Simulation summary

Experiment gives SnF4 (I4/mmm) a formation enthalpy of -1171 kJ/mol. When SnF4 in I4/mmm is calculated with r2SCAN+rVV10, the formation energy per atom is -2.67 eV per atom.

We ran r²SCAN on LaHf2F11 in Ibam and found that its elongation ratio of the Wulff shape is 1.09, its Wulff shape flatness is 1.129, its surface area fraction of the dominant form on the equilibrium crystal shape is 58 %, its weighted surface energy of the Wulff shape is 0.56 J/m², its formation energy of a 5 nm nanoparticle is -4.119 eV per atom and its sphericity of the equilibrium crystal shape is 0.91.

When Mn on Sc's site in Sc3Ga5O12 in Ia-3d is calculated with r2SCAN, against HSE06's band edges, the position of the defect's donor level below E_CBM is 3.91 eV, the acceptor level position above Ev is 2.28 eV and the ionisation energy of the defect's deepest level with respect to the closer band edge is 2.28 eV.

We ran r²SCAN on the (10-12) surface of ZrTiAl in P63/mmc and found that its vacuum work function is 3.90 eV.

When the (201) surface of CaCu2Si in Pnma is calculated with r²SCAN, the vacuum work function is 3.31 eV.

We ran r2SCANh on Ge and found that its magnetization M is 0.00 μB/atom.

When LaZr4Se8 in R-3m is calculated with r²SCAN, the shear modulus is 31 GPa and the Young modulus is 77 GPa.

When the (310) surface plane of La9In4 in I4/m is calculated with r²SCAN, the vacuum work function is 2.73 eV.